Calculated properties

AM05+SOC run on tetragonal RuNiSi [P4/nmm], constrained to the PtNiSi lattice finished: calculated band gap = 0.00 eV
r2SCAN+rVV10 run on rhombohedral PbBi2S4 [R-3m], -3% isotropic strain within the (0001) plane finished: volume = 25.4 Å³/atom [expt.: unstrained PbBi2S4 (Pnma): volume 25.19 Å³/atom (diffraction)]
r²SCAN run on tetragonal InAl4PSb4 [I-4] finished: volume = 28.3 Å³/atom
rev-vdW-DF2 run on monoclinic HfSn2S5Se [Cm], 1 GPa finished: electron effective mass = 1.03 m_e
GGA-PBEsol run on Hg2Zn6S7Se [P3m1] finished: electron effective mass = 0.11 m_e
r²SCAN run on monoclinic Au2HgSiS3Se [Cm] finished: volume = 23.9 Å³/atom
GGA-PBEsol run on orthorhombic TiNbCo5Pt [Pmm2] finished: formation energy = -0.36 eV/atom
HSE run on trigonal NaZr2Cl6 [P-31m] finished: density of states within about 0.2 eV of the Fermi level = 0.775 states/eV per atom
rVV10 run on C2H8N2 [P21/c] finished: volume = 6.9 Å³/atom [expt.: volume 7.62 Å³/atom (296 K, diffraction)]
GGA-PBEsol run on trigonal CsGeO6Br [P312], constrained to the CsGeO6I lattice finished: elastic constant C44 = 13.76 GPa, Poisson's ratio (Hill average) = 0.248, longitudinal speed of sound in a polycrystal = 4.377 km/s, transverse speed of sound in a polycrystal = 2.533 km/s, elastic Debye temperature = 327.1 K
HSE run on SrLu2HfO6 [R-3] finished: calculated band gap = 5.62 eV
r2SCAN+D3(BJ) run on orthorhombic C4H12Ge [Pnma] finished: calculated smallest direct gap = 6.022 eV
CHGNet 0.3.0+D3(BJ) (machine-learned potential) run on monoclinic ZnCdSe4 [P2_1/c], applied [001]–[010] shear of +6.75% finished: energy relative to the unstrained cell = 1.769 meV/atom, shear stress = 0.327 GPa
r²SCAN run on monoclinic Ga5AlN2As4 [Cm], [001] axis strained uniaxially by -3% (remark: doubtful: the average over energy may be far from the value at the Fermi level itself, and can even change the other way) finished: density of states within about 0.4 eV of the Fermi level = 0.027 states/eV per atom
SOGGA11 run on orthorhombic Pb5Sn2Se7 [Immm], ordering with Immm symmetry, 48% of pairs unlike finished: energy relative to the Immm order with 43% unlike pairs = 0.733 meV/atom
HSE run on orthorhombic Co3Pt5 [Pmm2] (remark: doubtful: the cell isn't fully relaxed) finished: calculated band gap = 0.00 eV
OFR2 run on tetragonal Hf2FeIn [P4/mmm] finished: magnetic moment = 0.20 μB/atom
r2SCAN-L run on HfNi3Si4 [Pm] finished: formation energy = -0.35 eV/atom
SCC-DFTB+LJ (tight binding) run on C8H10 [P21/c] finished: calculated smallest direct gap = 5.070 eV
GGA-PBEsol run on monoclinic YSO [Cm], ordering with Cm symmetry, 82% of pairs unlike finished: lattice constant a = 8.641 Å, lattice constant b = 3.983 Å, lattice constant c = 6.226 Å, density = 4.246 g/cm³, mean distance to the nearest neighbour = 2.106 Å
HSE run on PtCuF4 [Immm] (remark: doubtful: the k-mesh, or the interpolation on it, may be too coarse) finished: largest spin moment on one atom = 0.717 μB
optB88-vdW run on rhombohedral IrCoGe2Si2 [R-3m] (remark: doubtful: it includes the strain energy of another functional's geometry) finished: formation energy = -0.14 eV/atom
HSEsol run on tetragonal Sr2Au2Bi [P4/mbm] finished: calculated band gap = 0.00 eV
GGA-PBEsol run on orthorhombic CrAu5 [Cmmm] finished: magnetic moment = 0.70 μB/atom
r²SCAN run on Ti2SnP [P63/mmc] finished: formation energy = -0.86 eV/atom
r2SCAN+D3(BJ) run on monoclinic C2H4Sb4 [P2_1/c] finished: volume = 17.9 Å³/atom
rVV10 run on tetragonal CSe2 (carbon diselenide) [P4_2/mnm] (remark: doubtful) finished: electron effective mass = 0.82 m_e
MACE-MPA-0 (machine-learned potential) run on orthorhombic Mg4GaPb [Imma] finished: shear modulus (Hill average) = 18.71 GPa, Young's modulus (Hill average) = 48.11 GPa, highest zone-centre vibration of the computed cell = 223.9 cm⁻¹, energy relative to the P4/mmm order = -1.070 meV/atom, Poisson's ratio (Hill average) = 0.285, longitudinal speed of sound in a polycrystal = 3.880 km/s
GGA-PBEsol run on tetragonal MnPd2Al [I4/mmm] finished: density = 8.720 g/cm³, mean distance to the nearest neighbour = 2.663 Å, lattice constant a = 3.988 Å, lattice constant c = 7.059 Å, mean distance from the Al site to its 12 nearest neighbours = 2.715 Å
r²SCAN run on orthorhombic Hf2ZrVN4 [Pmmm] finished: density = 10.22 g/cm³, mean distance to the nearest neighbour = 2.219 Å, lattice constant a = 3.194 Å, lattice constant b = 4.486 Å, lattice constant c = 6.293 Å, mean distance from the V site to its 6 nearest neighbours = 2.221 Å
HISS run on monoclinic W2Mo3Ni [Cm] finished: volume = 14.9 Å³/atom
GGA-PBEsol run on tetragonal Cs4CrTe4 [I-42m] finished: lattice constant a = 7.492 Å, lattice constant c = 14.92 Å, density = 4.339 g/cm³, mean distance to the nearest neighbour = 3.086 Å